Calculated properties

r2SCAN+rVV10 predicts that Cs2TlUCl6 (P21/c) (remark: the magnetic order is undecided) has a magnetic moment of 0.3 μB per atom.

In the lab, SrSeO4 (P21/c) shows a formation enthalpy of -1143 kJ/mol (298 K). DFT (PBEsol) predicts that strontium selenate (Ia3̄d) has a formation energy of -1.7 eV per atom.

r2SCAN meta-GGA gives K2SnS3 (Pnma) a magnetic moment of 0.0 μB per atom.

In the lab, BaNb2O6 (P21/c) shows a volume of 13.86 Å³/atom (diffraction). r2SCAN meta-GGA gives barium metaniobate (C2/m) a volume of 16 Å³ per atom.

r2SCAN meta-GGA gives a (111) slab of Pd2 Se1 (Pnma) a work function of 5.1 eV.

HSE06 hybrid DFT predicts that Be5 Cu12 Ge6 Pb1 Se24 (C2) has a volume of 21 Å³ per atom.

r2SCANh gives Lu4Ta11ReO36 (P1) a formation energy of -3.2 eV per atom.

r2SCAN meta-GGA predicts that Hf5 Sn3 (P6₃/mcm) has a density of 11.88 g/cm³, a cohesive energy of 5.63 eV/atom and a states at Fermi level of 0.453 per eV per atom.

DD-r2SCANH with spin-orbit coupling gives CdTi4(AsO4)6 (R-3) an excess of the least direct gap over the band gap by DD-r2SCANH of 0.00 eV.

r2SCAN+rVV10 gives Ba2 Be1 N2 O2 Si1 (Cmc2₁) a magnetic moment of 0.0 μB per atom.

r2SCAN+rVV10 predicts that the (11-3) surface of Y2Mg3ONSe3Br (P21/m) has a surface energy of 0.7 J/m².

r2SCAN+rVV10 predicts that Bi2 Cu2 O4 Pb2 Se1 Te1 (P4/nmm) has a density of 9.12 g/cm³, an energy above competing phases of 21 meV/atom and a cohesive energy of 3.90 eV/atom.

r2SCAN meta-GGA gives a (010) slab of La1 Na1 O7 Ta2 (Cmc2₁) an ionization energy of 6.6 eV.

r2SCAN meta-GGA gives As1 B5 Hf2 N4 Zr6 (P6₃/mmc) (rich: N) a surface energy of the lowest termination of the easiest face at the N-rich limit of 1.82 J/m² and a work function of the lowest termination of the easiest face at the N-rich limit of 5.60 eV.

r2SCAN meta-GGA gives B2 Ba3 O12 Ti3 (P6̄2m) a magnetic moment of 0.0 μB per atom.

r2SCAN+rVV10 gives Zn6In5GaAs6Te6 (P1) a theoretical band gap of 0.9 eV.

r2SCAN meta-GGA predicts that a (010) slab of Be8 Ge8 N1 P15 (P1) (remark: may be polar) has a surface energy of 1.2 J/m².

r2SCAN meta-GGA gives a (100) slab of Ca1 Cu2 La1 Si3 Sr1 Zn1 (Ama2) a surface energy of 1.2 J/m².

r2SCAN meta-GGA predicts that a (211) slab of Cd2 Cu4 Ga4 Na1 Zn1 (P4/mbm) has a surface energy of 0.8 J/m².

r2SCAN+rVV10 predicts that Ge1 Hf1 S1 (P4/nmm) has a formation energy of -1.2 eV per atom.

r2SCAN meta-GGA gives Ag1 Au11 In4 Pd20 Ti4 (P2) a theoretical band gap of 0.0 eV.

r2SCAN meta-GGA gives Bi11 Eu1 F1 O29 S6 (P1) a volume of 14 Å³ per atom.

r2SCAN meta-GGA predicts that Ba2Ta7O9S (P4mm) has a formation energy of -2.5 eV per atom.

r2SCAN+rVV10 gives Th2CdZnAs2N2 (Pccm) a magnetic moment of 0.0 μB per atom.